Formula & Symmetry & Case & experiment & Method & Remark & Theoretical bandgap energy [eV] \\
\hline
Bi$_{2}$Sb$_{2}$SeTe$_{5}$ & Cm & free-standing 2D crystal, 1 layer thick & - & HSE06 hybrid DFT & - & 1.1 \\
Zn$_{2}$GeO$_{4}$ (110) & I$\bar{4}$2d & 12.6 Å thin film & bulk Zn2GeO4 (R-3): band gap 4.68 eV & HSE06@PBE & - & 3.8 \\
cubic CaTiO$_{3}$ & Pm$\bar{3}$m & - & CaTiO3 (orthorhombic, Pnma): band gap 3.6 eV & r2SCAN0 & - & 4.5 \\
ordered Ge$_{0.5}$Si$_{0.5}$O$_{2}$ & P2/c & - & - & GGA-PBE & - & 2.8 \\
Na₄SeSO₈ & F222, no. 22 & - & - & mBJ & - & 7.1 \\
AlBN2 & P3m1 & (11-20) surface, 7.1 Å film & - & HSE06 hybrid DFT & - & 3.6 \\
corundum-type In2O3 & R-3c & (0001) surface, 9.7 Å film & bulk In2O3 (corundum (α), R-3c): optical gap 3.7 eV & HSE06@PBE & - & 2.8 \\
magnesium hafnium oxide (MgHf$_{2}$O$_{5}$) & Cmcm & (010) slab, 10.4 Å thin film & - & GGA-PBEsol & - & 3.5 \\
K2AuSb & Cmcm & - & - & HSE06 hybrid DFT & - & 1.5 \\
ordered Sn$_{0.5}$Si$_{0.5}$O$_{2}$ & P2$_{1}$/c & - & - & HSE06 hybrid DFT & - & 4.0 \\
calcium copper phosphide (CaCuP) & P6$_{3}$/mmc & (11$\bar{2}$0) slab, 6.0 Å thin film & CaCuP (hexagonal, planar Cu-P sheets, P63/mmc): optical gap 2.5 eV (film, optical transmission and reflection) & r2SCAN meta-GGA & - & 0.8 \\
Ge$_{2}$SnSiO$_{8}$ & P1 & - & - & HSE06 hybrid DFT & - & 5.2 \\
magnesium tin nitride (MgSnN$_{2}$) & R3m & (11$\bar{2}$0) slab, 5.1 Å thin film & bulk MgSnN2 (alloy, Fm-3m): band gap 2.3 eV & r2SCAN meta-GGA & - & 0.4 \\
2H-WTe$_{2}$ & - & - & WTe2 (1T', 6-layer polytype): band gap 0.06 eV (quantum spin Hall monolayer on bilayer graphene/6H-SiC, scanning tunneling spectroscopy) & GW (G0W0 from LDA) & - & 1.1 \\
Cs$_{2}$GeI$_{6}$ (111) & Fm$\bar{3}$m & 6.5 Å thin film & - & r2SCAN meta-GGA & doubtful: the gap is so narrow that the bands may be crossed or inverted & 0.1 \\
intermetallic Li$_{6}$AgZn & R$\bar{3}$m & - & - & GGA-PBE & - & 0.0 \\
intermetallic IrMn (110) & P4/mmm & 3.7 Å thin film & - & DFT-LDA & - & 0.0 \\
rock-salt RbH & Fm$\bar{3}$m & - & band gap 4.91 eV (powder, optical transmission) & HSE06@PBE & - & 3.9 \\
PbS & P63mc & - & PbS (NaCl type, Fm-3m): band gap 0.42 eV (300 K, direct) & HSE06 hybrid DFT & - & 0.9 \\
NbMoWS6 & P1 & - & - & vdW-DF & - & 0.0 \\
HgMg2ZnS2Se2 & Amm2 & - & - & r2SCANh & - & 2.3 \\
FeAs2 & Pnnm & (010) surface, 14.7 Å film & bulk FeAs2 (marcasite/loellingite type, Pnnm): band gap 0.2 eV (300 to 550 K, thermal gap, from slope Eg/2kT, resistivity vs temperature) & DFT-LDA & doubtful & 0.0 \\
InP & - & (110) film, about 8 Å thick, with Sb for the outermost P & - & HSE06@PBE & - & 1.2 \\
In$_{2}$GaSb$_{2}$As (010) & Cm & 9.0 Å thin film & - & HSE06+D3(BJ) & - & 1.4 \\
W$_{2}$MoS$_{4}$Se$_{2}$ & Cm & - & - & HSE06@PBE & - & 1.3 \\
Bi2SSeTe & R3m & - & - & PBE+D3(BJ) & - & 0.2 \\
Ni$_{3}$Pd$_{5}$Ag$_{2}$Cu$_{2}$In$_{4}$ & Cm & - & - & r2SCAN meta-GGA & - & 0.0 \\
diamond cubic Si & Fd-3m & (111) surface, 19.0 Å film, hydrogen-capped & bulk Si (Fd-3m): band gap 1.1 eV (bulk) & HSE06 hybrid DFT & - & 1.5 \\
rock-salt YBi & Fm-3m & - & band gap 0 eV (metallic, no gap) & revPBE & - & 0.0 \\
gallium aluminum phosphide (Ga$_{2}$AlP$_{3}$) & P3m1 & (11$\bar{2}$0) slab, 7.7 Å thin film & - & GGA-PBEsol & - & 1.2 \\
indium gallium nitride (InGa$_{2}$N$_{3}$) & Cmc2$_{1}$ & - & - & HSE06@PBE & - & 2.2 \\
yttrium niobium oxide (YNbO$_{4}$) & P2$_{1}$ & - & YNbO4 (C2/c): optical gap 4.3 eV (luminescence excitation spectrum) & PBE0@PBE & - & 5.5 \\